Calculated properties

r2SCAN meta-GGA gives hcp Y in No. 194 (+1% (0001) biaxial strain) (remark: without LO-TO splitting) a highest zone-center phonon of 160 cm⁻¹.
DFT (PBEsol) predicts that ZrTaSi2 in No. 166 (remark: without LO-TO splitting) has a highest zone-center phonon of 372 cm⁻¹.
DFT (PBEsol) predicts that CaAl2Si2-type BaMg2As2 (remark: without LO-TO splitting) has a highest zone-center phonon of 266 cm⁻¹.
PET-OMAD-S (machine-learned potential) predicts that zircon-type LuVO4 in I41/amd (at 3 GPa) (remark: without LO-TO splitting) has a highest zone-center phonon of 877 cm⁻¹. As measured, LuVO4 (I41/amd) at ambient pressure has a highest zone-centre phonon of 901 cm⁻¹ (Raman).
DFT (PBEsol) gives TiRu3Nb2 in P-3m1 (remark: without LO-TO splitting) a highest zone-center phonon of 217 cm⁻¹.
PET-OMat-S (machine-learned potential) gives LiAlGe in No. 109 (remark: without LO-TO splitting) a highest zone-center phonon of 380 cm⁻¹.
PET-MAD-S 1.6 (machine-learned potential) gives AgGaSn in R3m (remark: without LO-TO splitting) a highest zone-center phonon of 159 cm⁻¹.
MACE-MPA-0 (machine-learned potential) gives Ru3Ag in P4/mmm (remark: without LO-TO splitting) a highest zone-center phonon of 157 cm⁻¹.